Calculated properties

Within r2SCAN, Ti2InB2 [No. 187] is found to have a density of 5.98 g/cm³, an energy above competing phases of -24 meV/atom, a cohesive energy of 5.63 eV/atom and a states at Fermi level of 0.27 per eV per atom.
Within HSE06, Rb3AgPdO4 [No. 12] is found to have a calculated least direct gap of 1.57 eV.
zirconia [No. 60] was studied in HSE06, where its calculated least direct gap equals 5.96 eV. As measured, ZrO2 (monoclinic, P21/c) has a smallest direct gap of 5.3 eV (electron energy loss spectroscopy).
YSI [No. 59] was studied in r²SCAN+D4, where its density equals 3.95 g/cm³. As measured, YSI (hexagonal) has a density of 4.03 g/cm³ (X-ray density).
Within r²SCAN+U, La2CoFeO6 [C2/m] is found to have a density of 7.01 g/cm³ and an energy above competing phases of -6 meV/atom.
Within r2SCAN, Sr2Rh3As [No. 166] is found to have a volume of 19 Å³/atom.
Within Boltzmann transport at a constant relaxation time (r²SCAN's bands fitted to HSE06's, with spin-orbit coupling), Ba2InTaO6 [Fm-3m] (temperature: 600, bands: hse06, doping: 21) is found to have a Seebeck coefficient with 10²¹ electrons per cm³ at 600 K from the bands alone of -242 μV/K, a conductivity mass with 10²¹ electrons per cm³ at 600 K of 4.10 mₑ, a complexity factor with 10²¹ electrons per cm³ at 600 K of 2.2, a peak power factor with electrons at 600 K for 10 fs of 40.3 μW/(cm K²), a peak power factor with electrons at 600 K for 10 fs along the best axis of 40.3 μW/(cm K²) and a ratio of the best axis's peak power factor with electrons at 600 K to the worst axis's at that doping of 1.0.
Within r2SCAN, TaVH4 [No. 141] is found to have an energy of formation of -0.2 eV/atom.